Computed values

crystal, space group, method, result, experiment
Al5P3As2, "Cm, monoclinic", GFN1-xTB (tight binding), Voigt–Reuss–Hill shear modulus 34.60 GPa; isotropic Young's modulus in the Voigt–Reuss–Hill (VRH) scheme 88.95 GPa; Voigt-Reuss-Hill Poisson ratio ν_VRH 0.285; empirically predicted hardness H_V 5.224 GPa; longitudinal sound speed in the polycrystalline material 6.275 km s⁻¹; shear sound speed (polycrystalline) 3.439 km s⁻¹, -
wurtzite InSb, "P63mc, hexagonal", WC, Voigt–Reuss–Hill shear modulus 19.71 GPa; isotropic Young's modulus in the Voigt–Reuss–Hill (VRH) scheme 51.36 GPa; elastic stiffness c11 71.84 GPa; elastic stiffness c12 32.29 GPa; elastic stiffness c13 24.71 GPa; elastic stiffness c33 83.53 GPa, "InSb (F-43m): shear modulus = 22.1 GPa (isotropic average of measured elastic constants); InSb (zincblende, F-43m): Young's modulus = 61.9 GPa (isotropic polycrystal average)"